DFT (PBE) gives monoclinic ordered Sc0.8In0.2N in C2/m a mean electron mass of 0.41 electron masses.
rev-vdW-DF2 gives trigonal Sc2Ge2Te5 in P-3m1 (ε_biax = +3% in the (0001) plane) a strain normal to the (0001) plane of -2.176 %.
r2SCAN meta-GGA gives VWO5 in I4mm (on the lattice of SnWO5) a density of states within about 0.2 eV of the Fermi level of 0.323 states/eV per atom, a spin polarisation near the Fermi level of 99.93 % and a largest spin moment on one atom of 1.035 μB.
SevenNet-l3i5 (machine-learned potential) predicts that Sn2Zn5S6Se in R3m has an energy of formation of -0.61 eV per atom.
DFT (PBEsol) gives tetragonal PbSrTi2O6 in P4mm (uniaxial [110] strain of +3%) (remark: doubtful) a mean electron mass of 0.63 electron masses.
optB88-vdW predicts that hexagonal WSeTe in P-6m2 has an energy of formation of -0.25 eV per atom.
DFT (PBEsol) predicts that trigonal Al6P5As in P3m1 (ε_biax = +1% in the (0001) plane) has a static permittivity of 10.8.
DFT-LDA predicts that trigonal GeBi3SbTe7 in P3m1 (ε_biax = -2.25% in the (0001) plane) has a mean electron mass of 0.11 electron masses.
PBE+D3(BJ) predicts that monoclinic ordered MoS0.25Se1.75 in Cm has a volume of 19.4 Å³ per atom.
DFT (PBEsol) predicts that CuAl2-type FeSn2 (spins antiparallel between neighbouring (100) planes) has a density of states within about 0.4 eV of the Fermi level of 0.495 states/eV per atom, a largest spin moment on one atom of 1.728 μB and an energy relative to the ferromagnetic start of -35.50 meV per Fe atom. In experiments on FeSn2 (tetragonal, I4/mcm), the ordered moment is 1.6 μB (for Fe, neutron diffraction).
MACE-MPA-0 (machine-learned potential) gives hexagonal Nb3AlC2 in P63/mmc (uniaxial [0001] strain of -1%) an energy relative to the unstrained cell of 1.189 meV/atom and a uniaxial stress, positive in tension of -2.754 GPa.
DFT (PBEsol) gives orthorhombic SrZrO3 in Cmcm (remark: doubtful) a hole mass (harmonic mean over directions) of 1.806 m_e.
vdW-DF-cx gives cubic BaTiO3 in Pm-3m (at the lattice parameters of SrTiO3) a calculated smallest direct gap of 1.962 eV. When unstrained BaTiO3 (Pm-3m) is measured, the band gap is 3.41 eV (thermal gap from high-temperature equilibrium conductivity (above 600 C), conductivity minimum vs PO2).
SCAN gives cubic TaCd3 in Pm-3m (ε_biax = +0.5% in the (001) plane) a density of states within about 0.2 eV of the Fermi level of 0.343 states/eV per atom and a mean Fermi velocity of 5.666 10⁵ m/s.
MACE-MPA-0 (machine-learned potential) gives hcp Ir (ε_biax = -1.5% in the (11-20) plane) an energy relative to the unstrained cell of 13.54 meV/atom and a mean in-plane stress, positive in tension of -10.18 GPa.
SCAN predicts that IrNi2GeSi2 in Pm (remark: doubtful: it includes the strain energy of another functional's geometry) has an energy of formation of -0.42 eV per atom.
DFT-LDA gives orthorhombic Na2SnBr3I3 in Fmm2 (remark: doubtful: it relaxed to a cell whose proportions differ from the given one's by over 8%) a hole mass (harmonic mean over directions) of 0.658 m_e.
PET-MAD-S 1.6 (machine-learned potential) gives trigonal ordered W0.5Mo0.5N in P3m1 a lowest optical phonon at the zone centre (negative if imaginary) of 78.50 cm⁻¹.
PBE+SOC predicts that L10 PdZn in P4/mmm (uniaxial [001] strain of +0.8%) has a density of states within about 0.2 eV of the Fermi level of 0.210 states/eV per atom and a mean Fermi velocity of 11.53 10⁵ m/s.
DFT (PBE) gives CuPt-ordered In0.5Ga0.5Sb (ε_biax = +2.4% in the (0001) plane) a strain normal to the (0001) plane of -1.251 %.
PET-OMat-S+D3(BJ) (machine-learned potential) predicts that chalcopyrite CdSiAs2 (ε_biax = +3% in the (001) plane) has a lowest optical phonon at the zone centre (negative if imaginary) of 39.64 cm⁻¹.
EAM (force field) predicts that tetragonal Ti2TaNi2Al11 in P4mm has a volume of 16.0 Å³ per atom.
DFT (PBEsol) predicts that a two-dimensional crystal of Zr2P2ClBr (in-plane strain: +1%, biaxial) (remark: doubtful) has an electron affinity of 4.04 eV.
rigid-ion Morse (force field) gives rhombohedral TiSi3O8 in R3m (at 1.5 gigapascals) a volume of 18.3 Å³ per atom.
PBE+D3(BJ) predicts that monoclinic HfSnS2Se2 in P2/m has a lowest optical phonon at the zone centre (negative if imaginary) of 40.50 cm⁻¹.
DFT (PBE) gives monoclinic PtPd2NiSi4 in Pm a shortest distance from Si to its first shell of neighbours of 2.360 Å and a longest distance from Si to its first shell of neighbours of 2.899 Å.
WC gives monoclinic MnSe2O6 in P21/c (uniaxial [001] strain of -1.5%) a largest spin moment on one atom of 2.612 μB.
PET-MAD-S 1.6 (machine-learned potential) predicts that rhombohedral CdHgAsCl in R3m has an energy of formation of -0.37 eV per atom.
DFT-LDA gives tetragonal TiBiAl2O6 in P4/mmm a volume of 9.7 Å³ per atom.
SCAN gives monoclinic MnBr2 in C2/m a calculated band gap of 2.74 eV. Experimentally, MnBr2 (P-3m1) has a band gap of 5.1 eV (film, 2 layers, 1.7 K, scanning tunnelling spectroscopy).
PBE+D3(BJ) predicts that ZrPtS4 in P-1 has a bulk modulus of 37 GPa.
DFT (PBE) predicts that C14 MgZn2 has a lattice constant a of 5.238 Å, a lattice constant c of 8.446 Å, a density of 5.133 g/cm³, a mean distance to the nearest neighbour of 2.726 Å and a shortest distance from Zn to another atom of 2.562 Å. Experimentally, it has a = 5.221, c = 8.567 Å (X-ray diffraction). Experimentally, MgZn2 (η', distorted Ni2In (B8_2) type, P21/m) has a density of 4.34 g/cm³ (density from lattice constants, precipitate in Al-Zn-Mg alloy, electron diffraction).